DFT results

Q: What does PBEsol give for hexagonal lanthanum oxide (-3% axial strain in the [11-20] direction)?
A: The cell volume per atom is 15.9 Å³/atom.
In the lab, unstrained La2O3 (Ia-3) shows a volume of 18.62 Å³/atom (diffraction).

Q: What does PBEsol give for Be2Cd2SeTe3 in Fmm2?
A: The cell volume per atom is 26.2 Å³/atom.

Task: estimate the MACE-MPA-0 (machine-learned potential) result for Al2PSb in Pmc2_1 (+1.2% axial strain in the [001] direction).
Answer: cell volume per atom 25.0 Å³/atom

Task: estimate the vdW-DF-C09 result for LaAuZn2Sn in I4mm.
Answer: cell volume per atom 21.6 Å³/atom

Task: estimate the LDA result for CuGePSe in R3m.
Answer: cell volume per atom 19.8 Å³/atom

Q: What does SCAN give for Ga4CO4 in I-4?
A: The cell volume per atom is 12.9 Å³/atom.

Task: estimate the HSE06 result for Ti5Ru3 in P4/mmm.
Answer: cell volume per atom 14.8 Å³/atom

Task: estimate the PBEsol result for LuIrF6 in R-3.
Answer: cell volume per atom 15.6 Å³/atom